Calculated properties

crystal, symmetry, measured, functional, modulus of rigidity (G) [GPa], E-modulus [GPa]
CrP2O7, P2_1, -, r²SCAN, 46, 113
TiTa5C6, C2/m, "TiTa5C6 (alloy, Fm-3m): Young's modulus 544 GPa", r²SCAN, 229, 557
Y2O2(O2), C2/m, -, r²SCAN, 49, 132
In4Sb2S9, P-3c1, -, r²SCAN+rVV10, 25, 67
ordered Hf0.25Zr0.75N, R-3m, -, GGA-PBEsol, 163, 408
La2O2(O2), C2/m, -, r²SCAN, 53, 141
TlBS3, P2_1/c, -, r²SCAN, 11, 29
ScHf2N3, P-3m1, -, r²SCAN, 183, 443